Simulation summary

Within GLLB-SC, CaPbF6 in Fm-3m (at 8 GPa) is found to have a computed bandgap energy of 7.70 eV.
B2AsN in P-4m2 (+1.5% biaxial strain in the (001) plane) was studied in HSE06, where its computed bandgap energy equals 0.69 eV.
BeZnGe2As4 in I-4 was studied in LDA (VWN), where its computed bandgap energy equals 0.51 eV.
HfO2 in P42/nmc was studied in HSE06, where its computed bandgap energy equals 6.38 eV. In the lab, HfO2 (amorphous) shows a band gap of 5.7 eV (electron energy loss spectroscopy).
La2Pd2SnAs in P-6m2 (at 2 GPa) was studied in HSE06, where its computed bandgap energy equals 0.00 eV.
Sr2CaSbBrCl2 in P4/mmm was studied in HISS, where its computed bandgap energy equals 2.60 eV.
Ta5MoSi2 in P-4m2 was studied in PBEsol, where its computed bandgap energy equals 0.00 eV.
RbZnAs in P63/mmc (on the lattice of KZnAs) was studied in r2SCAN+D3(BJ), where its computed bandgap energy equals 1.13 eV.
Within PBEsol, B2 RuAl in Pm-3m (-1.2% uniaxial strain along [001]) is found to have a computed bandgap energy of 0.00 eV. When unstrained RuAl (Pm-3m) is measured, the band gap is 0 eV (metallic, no gap).
HfAl2Si in I4/mmm was studied in PBEsol, where its computed bandgap energy equals 0.00 eV.
Within HSE06, HfSeH2 in R3m is found to have a computed bandgap energy of 1.13 eV.
LuBrI2 in P21/m (on the lattice of LaBrI2) was studied in DD-RSH-CAM+SOC, where its computed bandgap energy equals 3.38 eV.